Simulation summary

GGA-PBEsol predicts that MgInAlS4 (I-4) has a K_0 of 35 GPa.
HSE12s gives ordered Hg0.2Cd0.8S0.2Se0.8 (No. 160) a calculated band gap E_g of 1.04 eV.
GGA-PBEsol predicts that L21 NbRu2Ga (remark: doubtful) has a λ of 0.076 and a mean free path l_e of conduction electrons at room temperature of 30.16 nm.
r²SCAN predicts that GeSiN2O (No. 8) (+0.5% isotropic strain within the (001) plane) has a first-shell N bond distance (max.) of 1.843 Å and an out-of-plane strain normal to (001) of -0.296 %.
PET-OMat-S (machine-learned potential) predicts that Mg2AuNi (No. 123) has a V/N of 16.0 A^3/atom.
GW (G₀W₀@HSE06) predicts that ordered In0.25Ga0.25Al0.5N (No. 12) has a calculated min. direct gap of 3.751 eV.
r²SCAN gives Al2SnSe (No. 122) (+1% isotropic strain within the (110) plane) (remark: without LO-TO splitting) a highest Γ-point phonon frequency of 344 1/cm.
r²SCAN predicts that Ba2HgO2Br2 (No. 12) has a V/N of 26.6 A^3/atom.
HSE06 predicts that Bi2O2Se (No. 139) has a softest optical mode frequency at q = 0 (negative if unstable) of 21.01 1/cm.
LAK gives ordered Ga0.8In0.2Sb (No. 44) a conduction-band effective mass of 0.03 m_e.
HSE12s predicts that AuGePSe (No. 160) has a V/N of 22.7 A^3/atom.
PBEsol+D3(BJ) predicts that ordered Mg0.25Cd0.25Hg0.5S (No. 6) has a softest optical mode frequency at q = 0 (negative if unstable) of 14.06 1/cm.
GGA-PBEsol gives Sc2Se3 (No. 167) a directionally averaged hole effective mass (harmonic mean) of 0.272 m_e, an arithmetic mean of the Voigt and Reuss shear moduli of 29.60 GPa, an aggregate Young's modulus Y (VRH) of 78.00 GPa, a C11 of 102.6 GPa, a C12 of 52.02 GPa and a C13 of 54.95 GPa.
MACE-MPA-0+D3(BJ) (machine-learned potential) gives Ca3Sb2S4Te2 (No. 166) (+1.5% isotropic strain within the (0001) plane) a V/N of 26.3 A^3/atom.
r²SCAN gives CaMg2Sb2 (No. 164) (+0.5% axial strain in the [11-20] direction) a V/N of 28.6 A^3/atom. When unstrained CaMg2Sb2 (P-3m1) is measured, the volume is 28.51 Å³/atom (diffraction).
r²SCAN predicts that BeCdSe2 (Pmn21) has a density of 5.205 g/cm^3, a mean nearest-neighbour (NN) spacing of 2.328 Å, a cell parameter a of 3.919 Å, a cell length b of 8.098 Å, a c of 5.616 Å and an average distance d_avg from Cd to the 4 nearest atoms of 2.630 Å.